DFT results

According to r2SCAN, IrCoBaAs2 in No. 129 (remark: the magnetic order is undecided) has a maximum on-site magnetic moment of 0.79 Bohr magnetons, a saturation magnetisation μ_0M_s of 0.00 T, an absolute DOS spin polarization at EF of 0.00 % and an energy by which FM order is favored over the best competing order of -1 meV per magnetic atom.
According to r2SCAN, Mn3Ru5OsSn3 in P3m1 has a maximum on-site magnetic moment of 3.67 Bohr magnetons, a saturation magnetisation μ_0M_s of 0.00 T, an absolute DOS spin polarization at EF of 0.00 % and an energy by which FM order is favored over the best competing order of -99.1 meV per magnetic atom.
At the r2SCAN level, ZnCd2CuS4 in No. 121 shows a maximum on-site magnetic moment of 0.32 Bohr magnetons, a saturation magnetisation μ_0M_s of 0.00 T and an energy by which FM order is favored over the best competing order of -7 meV per magnetic atom.
According to r2SCAN, GaCr4B4 in No. 115 has a maximum on-site magnetic moment of 1.05 Bohr magnetons, a saturation magnetisation μ_0M_s of 0.00 T, an absolute DOS spin polarization at EF of 0.00 % and an energy by which FM order is favored over the best competing order of -16 meV per magnetic atom.
According to r2SCAN, Pt9Rh3La4 in No. 221 (remark: the magnetic order is undecided) has a maximum on-site magnetic moment of 0.59 Bohr magnetons, a saturation magnetisation μ_0M_s of 0.11 T, an absolute DOS spin polarization at EF of 30 % and an energy by which FM order is favored over the best competing order of 2 meV per magnetic atom.
According to HSE06, V2CrAlO6 in No. 146 (remark: the magnetic order is undecided) has a maximum on-site magnetic moment of 2.48 Bohr magnetons, a saturation magnetisation μ_0M_s of 0.36 T and an energy by which FM order is favored over the best competing order of -30 meV per magnetic atom.
According to r2SCAN+U, spinel In2MnO4 has a maximum on-site magnetic moment of 4.15 Bohr magnetons, a saturation magnetisation μ_0M_s of 0.00 T and an energy by which FM order is favored over the best competing order of -11 meV per magnetic atom.
At the r2SCAN level, OsY2O6 in No. 136 (remark: the magnetic order is undecided) shows a maximum on-site magnetic moment of 0.92 Bohr magnetons, a saturation magnetisation μ_0M_s of 0.19 T and an energy by which FM order is favored over the best competing order of 0.0 meV per magnetic atom.
At the r2SCAN+rVV10 level, FeAg2Na4Cl8 in No. 139 shows a maximum on-site magnetic moment of 3.56 Bohr magnetons, a saturation magnetisation μ_0M_s of 0.00 T and an energy by which FM order is favored over the best competing order of -1 meV per magnetic atom.
According to r2SCAN+U, V5Sr3O12 in No. 230 has a maximum on-site magnetic moment of 1.62 Bohr magnetons, a saturation magnetisation μ_0M_s of 0.32 T and an energy by which FM order is favored over the best competing order of 19 meV per magnetic atom.
According to r2SCAN, VMgSi2O6 in No. 15 has a maximum on-site magnetic moment of 2.16 Bohr magnetons, a saturation magnetisation μ_0M_s of 0.00 T and an energy by which FM order is favored over the best competing order of -164 meV per magnetic atom.
According to r2SCAN+rVV10, WVTe4 in No. 31 has a maximum on-site magnetic moment of 0.59 Bohr magnetons, a saturation magnetisation μ_0M_s of 0.00 T, an absolute DOS spin polarization at EF of 0.00 % and an energy by which FM order is favored over the best competing order of -11 meV per magnetic atom.
According to BEEF-vdW, InGdTeO6 in No. 150 (remark: the magnetic order is undecided) has a maximum on-site magnetic moment of 6.82 Bohr magnetons, a saturation magnetisation μ_0M_s of 0.22 T and an energy by which FM order is favored over the best competing order of 0.0 meV per magnetic atom.
At the r2SCAN level, MnRh2Si in No. 225 shows a maximum on-site magnetic moment of 3.82 Bohr magnetons, a saturation magnetisation μ_0M_s of 1.11 T, an absolute DOS spin polarization at EF of 85 % and an energy by which FM order is favored over the best competing order of 96 meV per magnetic atom.
According to r2SCAN, SnMnFe2 in No. 123 has a maximum on-site magnetic moment of 3.38 Bohr magnetons, a saturation magnetisation μ_0M_s of 1.71 T, an absolute DOS spin polarization at EF of 46 % and an energy by which FM order is favored over the best competing order of 31 meV per magnetic atom. Experimentally, SnMnFe2 (P63/mmc) has a saturation moment per atom of 1.468 μB (polycrystal, 10 K).
According to r2SCAN, MoV7Ag8F48 in No. 12 (remark: the magnetic order is undecided) has a maximum on-site magnetic moment of 0.43 Bohr magnetons, a saturation magnetisation μ_0M_s of 0.01 T and an energy by which FM order is favored over the best competing order of 0.0 meV per magnetic atom.